First-principles data

Formula, Space group, System, Theory, Result, experiment
Sc2O2S, "P-3m1, trigonal", uniaxial strain ε = -4.5% along [0001], r²SCAN, energy relative to the unstrained structure 17.99 meV per atom; axial stress under uniaxial loading (tensile positive) -9.189 GPa, -
ZnP2, "P-3m1, trigonal", -, SOGGA, theoretical energy gap 0.0 eV, "ZnP2 (P41212): band gap = 2.14 eV (300 K, indirect absorption edge)"
BaSrMo2O8, "Pm, monoclinic", -, N12, average volume per atom 16 Å3/atom, -
In2AlGaSe4, "P1, triclinic", -, optB88-vdW, theoretical energy gap 0.4 eV, -
TaMoN2, "Cmc21, orthorhombic", -, PET-OMAD-S (machine-learned potential), G_H 178.9 GPa; Hill Young's modulus E_H 455.1 GPa; Poisson's ratio (Voigt–Reuss–Hill average) 0.272; longitudinal wave velocity of the polycrystalline aggregate 6.811 km/s; transverse wave speed c_T in a polycrystalline solid 3.812 km/s; Θ_D (elastic) 580.9 K, -
NbCr3, "Immm, orthorhombic", -, MACE-MPA-0 (machine-learned potential), ΔE_f 0.1 eV per atom, -
Pb2FeO2F2, "I4/mmm, tetragonal", -, PBEsol, magnetic moment 0.4 Bohr magnetons per atom, -
SrZrO3, C2/m, -, DD-r2SCANH, theoretical energy gap 6.5 eV, -